Calculated properties

crystal & symmetry & system & theory & remark & result & experimental value \\
\hline
As$_{2}$In$_{6}$P$_{3}$Sb & No. 157 & (0001)-plane biaxial strain: +1% & GFN1-xTB (tight binding) & - & lowest Γ-point phonon frequency excluding acoustic modes (imaginary reported as negative) 25.37 1/cm & - \\
Zn2SSe & P3m1 & - & DFT (PBE) & - & direction-averaged hole mass m$_{h}$ (harmonic mean) 0.357 m_0 & - \\
ordered W$_{0.25}$Mo$_{0.75}$Ru & No. 187 & - & DFT (PBE) & - & lattice parameter along the a axis 2.773 Å; unit-cell parameter c 17.82 Å; calculated density 12.26 g/cm^3; avg. NN distance r$_{NN}$ 2.739 Å & - \\
InTe & R3m & - & HSE06@PBE & - & calculated electronic band gap 0.65 eV & InTe (tetragonal TlSe-type, I4/mcm): band gap = 0.4 eV (77 K, scanning tunnelling spectroscopy) \\
Al$_{3}$AsB$_{2}$N$_{6}$ & No. 156 & - & PET-MAD-S 1.6 (machine-learned potential) & - & lowest Γ-point phonon frequency excluding acoustic modes (imaginary reported as negative) 31.23 1/cm & - \\
GeN$_{8}$Si$_{2}$Sn$_{3}$ & No. 6 & (100)-plane biaxial strain: +2% & DFT-LDA & - & conduction-band effective mass 0.24 m_0 & - \\
BiSbTe$_{3}$ & No. 160 & uniaxial [11-20] strain of -4.5% & PBE+D3(BJ) & - & unit-cell parameter c 30.51 Å; calculated density 7.429 g/cm^3; avg. NN distance r$_{NN}$ 3.040 Å; minimum first-shell distance around Te 2.984 Å; distance from Te to its farthest first-shell neighbor 3.226 Å; average strain perpendicular to the loading direction 1.439 % & - \\
InP (indium phosphide) & No. 71 & - & DFT (PBE) & - & DOS near E$_{F}$ (about ±0.4 eV) 0.488 states/eV per atom & - \\
BaO$_{6}$SrZr$_{2}$ & No. 121 & - & DFT (PBE) & - & mean atomic volume 14.7 Å³/atom & - \\
Ge$_{6}$Rh$_{4}$V$_{3}$ & No. 139 & - & DFT (PBE) & - & largest on-site spin moment 0.730 μB & - \\
ordered GaSe$_{0.5}$S$_{0.5}$ & No. 187 & under 3 GPa pressure & PBE+D3(BJ) & - & volume strain ε$_{V}$ -7.019 % & - \\
TiNbCrN3 & P3m1 & - & DFT (PBEsol) & - & mean atomic volume 9.4 Å³/atom & - \\
Ga3AsSb2 & P3m1 & - & DFT-LDA & - & mean atomic volume 25.9 Å³/atom & - \\
YReSi & P4/nmm & - & RPBE & - & calculated electronic band gap 0.00 eV & - \\
FNV & No. 65 & - & HSE06 hybrid DFT & not the ground state & magnetic moment per atom 0.33 μ_B/atom & - \\
LiCo6P4 & P-6m2 & - & r2SCAN meta-GGA & - & E$_{f}$ -0.58 eV atom⁻¹ & - \\
CdO$_{4}$Pb$_{3}$ & - & sheet, in-plane ε$_{xx}$ = ε$_{yy}$ = +2.4% & DFT-LDA & doubtful & valence band maximum below the vacuum level 4.48 eV & - \\
ordered Si$_{0.5}$Sn$_{0.5}$ & No. 166 & - & MACE-MPA-0 (machine-learned potential) & - & G$_{H}$ 17.87 GPa; isotropic Young's modulus in the Voigt–Reuss–Hill (VRH) scheme 48.32 GPa; elastic stiffness constant C$_{11}$ 65.98 GPa; elastic stiffness constant C$_{12}$ 36.85 GPa; elastic stiffness constant C$_{13}$ 46.79 GPa; elastic stiffness constant C$_{33}$ 125.8 GPa & - \\
Ti3WC4 & Pm-3m & - & rSCAN & - & DOS near E$_{F}$ (about ±0.2 eV) 0.307 states/eV per atom & - \\
S$_{6}$Ta$_{2}$W & No. 8 & - & PBE+D3(BJ) & - & mean atomic volume 18.1 Å³/atom & - \\
Na$_{2}$Si$_{2}$O$_{5}$ (sodium disilicate) & No. 37 & biaxially strained by +1% in the (001) plane, cell otherwise fixed & r2SCAN meta-GGA & - & conduction-band effective mass 0.52 m_0 & - \\
Co$_{2}$NiSi$_{6}$ & No. 139 & (001)-plane biaxial strain: +1.2% & DFT (PBE) & - & mean atomic volume 13.1 Å³/atom & - \\
Br$_{4}$FeRb & No. 123 & - & r2SCAN meta-GGA & - & largest on-site spin moment 3.753 μB & - \\
AsBrZn$_{2}$ & No. 160 & uniaxial [11-20] strain of +0.75% & DFT-LDA & - & average strain perpendicular to the loading direction -0.264 % & - \\